| Formula | Space group | Case | measured | Theory | Remark | Average volume per atom [A^3/atom] |
|---|---|---|---|---|---|---|
| Zn3InAlSe6 | R3 | -1.5% biaxial strain in the (0001) plane | - | PBEsol | - | 23.6 |
| Cr2NiSn3 | Cmmm | - | - | BEEF-vdW | - | 19.9 |
| V3Mn4Si | R-3m | - | - | r2SCAN | doubtful | 11.6 |
| C6H4BBrO2 | C2/c | -1.5% equibiaxial strain in (001) | unstrained C6H4BBrO2 (C2/c): volume 12.09 Å³/atom (120 K, diffraction) | r²SCAN+D3(BJ) | - | 11.4 |
| ScTiN | P-6m2 | at 10 GPa | - | PBEsol | - | 12.7 |
| InBi (indium monobismuthide) | I4/m | - | InBi (P4/nmm): volume 29.88 Å³/atom (diffraction) | PBEsol | - | 29.4 |
| Y3Au4As4 | Immm | - | - | PBEsol | - | 20.7 |
| HfRuGe | P-62m | - | - | PET-OMat-S (machine-learned potential) | - | 16.4 |
| K4AuCuAsP | Cm | at 1 GPa | - | r2SCAN | - | 26.6 |
| Sr3Cu2Zn2As4 | P-3m1 | +1.2% equibiaxial strain in (0001) | - | r2SCAN | - | 22.8 |
| In2Al5GaTe4S4 | Cm | +3.6% equibiaxial strain in (100) | - | HSE06+D3 | - | 28.5 |
| Ga2B2N3As | R3m | - | - | r2SCAN | - | 10.7 |
| BaSrGa2 | C2 | - | - | PBEsol | - | 35.7 |
| BI3 (triiodoborane) | P6_3/m | at 4 GPa | BI3 (P63/m) at ambient pressure: volume 38.48 Å³/atom (diffraction) | rev-vdW-DF2 | - | 30.0 |
| FeNi9Cu2 | P4/mmm | +2.4% uniaxial deformation along [001] | - | r2SCAN | - | 10.8 |
| In5GaP4Sb2 | Pmm2 | +1.6% equibiaxial strain in (010) | - | PBEsol | - | 27.8 |
| Ta8W | I4/mmm | - | - | PBEsol | - | 17.5 |
| C2HgN2Se2 | P2_1/c | - | - | r²SCAN+D3(BJ)-ATM | - | 21.5 |
| CoNiSe3 | R-3 | - | - | optB88-vdW | - | 17.3 |
| InGeO3 | P-31m | - | - | SevenNet-l3i5 (machine-learned potential) | - | 15.2 |
| SnCd2S2Se | I4mm | +1.5% biaxial strain in the (110) plane | - | r2SCAN | - | 23.1 |
| Li2MgNi3H9 | P-3m1 | +3% equibiaxial strain in (0001) | - | r2SCAN | - | 7.1 |
| CBr4 | I-42m | at 3 GPa | CBr4 (C2/c) at ambient pressure: volume 31.88 Å³/atom (diffraction) | LDA | - | 22.7 |
| LiH2I | P2_1/m | - | - | PET-MAD-S 1.6+D3(BJ) (machine-learned potential) | - | 18.8 |